DFT results

AgNb5 [#65], using the Nb5Cu cell parameters / PBEsol / theoretical band gap 0.00 eV
AgAlCaMgS4 [#82] / r2SCAN+D3(BJ) / mean electronic dielectric constant ε_∞ 4.396 / polarization-averaged long-wavelength refractive index 2.097 / Δn (n_e − n_o) -0.087
AuTiZr [#107] / PET-OMat-S (machine-learned potential) (remark: without LO-TO splitting) / highest phonon wavenumber at q = 0 (without LO–TO splitting) 254 cm-1
MgLa2SiO6 [I4/m], -1.2% biaxial strain in the (001) plane / r2SCAN / ε_⊥ (normal to the (001) plane) 0.884 %
AlAsS3Se [#1] / SevenNet-l3i5 (machine-learned potential) / formation enthalpy -0.39 eV per atom
In2PdRh [#123] / PBEsol / formation enthalpy -0.47 eV per atom
CaPt3Al2 [P6/mmm] / GAM / volume 18.1 Å3/atom
AlLaN4Sc2 [#47] / HSE06 / theoretical band gap 0.51 eV
Mg4ZnCd3Hg4 [P-43m] / HSE06 / theoretical band gap 0.00 eV
Ti5Cu [Cmmm] / optB88-vdW / formation enthalpy 0.02 eV per atom
BCu2GaS4 [#82] / HSE06 / lowest optical phonon frequency at Γ (imaginary shown as negative) 84.14 cm-1
ordered Al0.5In0.5Ni [#194] / SevenNet-0 (machine-learned potential) (remark: without LO-TO splitting) / highest phonon wavenumber at q = 0 (without LO–TO splitting) 302 cm-1
ordered MgGe0.5Sn0.5 [#139] / PBEsol / formation enthalpy -0.13 eV per atom
LuN2Nb [#194] / r2SCAN (remark: doubtful) / electron effective mass m* 0.33 mₑ
CdInAlO4 [Imma] / PBEsol / ε_s 11.0
BeSiN2 [I-42d] / AFQMC / cohesive energy (E_coh) 5.889 eV per atom
Ba3NbSn2O9 [P-3m1] / HSE06 / DOS within ~0.4 eV of E_F 0.125 states/eV per atom
Rb2SnSrTe4 [#121] / PBEsol (remark: doubtful) / mean electronic dielectric constant ε_∞ 6.827 / polarization-averaged long-wavelength refractive index 2.613
HfSb2 [#129] / HSE06 / volume 24.0 Å3/atom [experimental value: HfSb2 (Pnnm): volume = 24.00 Å³/atom (diffraction)]
Ga4NP2As [R3m] / r2SCAN0 / volume 18.3 Å3/atom
ordered GaP0.875As0.125 [#156] / r2SCAN+D4 / volume 20.3 Å3/atom
LiAuH2 [R-3m] / PET-MAD-S 1.6 (machine-learned potential) / volume 10.6 Å3/atom
GaPSc2 [#63] / r2SCAN+D3(BJ) / theoretical band gap 0.00 eV
MgZnO2 [P4/mmm], at 10 GPa / r2SCAN / change in cell volume -4.895 %
RbTl2NbSe4 [I-42m] / PBEsol / lowest optical phonon frequency at Γ (imaginary shown as negative) 23.83 cm-1 / mean electronic dielectric constant ε_∞ 7.051 / polarization-averaged long-wavelength refractive index 2.655 / Δn (n_e − n_o) -0.449
Al4CoCuTa4 [#38] / r2SCAN (remark: without LO-TO splitting) / highest phonon wavenumber at q = 0 (without LO–TO splitting) 350 cm-1
O2Zr [#137], +3% uniaxial deformation along [100], cell otherwise fixed / PBEsol / ΔE vs. the undeformed cell 10.40 meV atom⁻¹ / longitudinal stress in uniaxial tension (+) or compression (−) 10.19 GPa
BaIO6RbSr [#146] / WC / theoretical band gap 2.38 eV
Mo3PtRh2 [#187] / PBEsol / volume 14.5 Å3/atom
La3ScS [Pm-3m] / PBEsol / lowest optical phonon frequency at Γ (imaginary shown as negative) 66.15 cm-1
C6Si5Ti [#156] / GFN1-xTB (tight binding) / harmonic mean of the directional hole effective masses 1.309 mₑ / polycrystalline shear modulus in the Voigt-Reuss-Hill approximation 101.3 GPa / aggregate Young's modulus Y (VRH) 258.8 GPa / elastic modulus C11 370.8 GPa / elastic modulus C12 131.1 GPa
V2Nb2CN3 [Pmm2] / r2SCAN / volumetric mass density 7.181 g/cm3 / average nearest-neighbor distance 2.143 Å / cell parameter a 2.770 Å / cell parameter along the b axis 2.883 Å / cell length c 9.894 Å / average distance from the V site to its 6 nearest neighbors 2.135 Å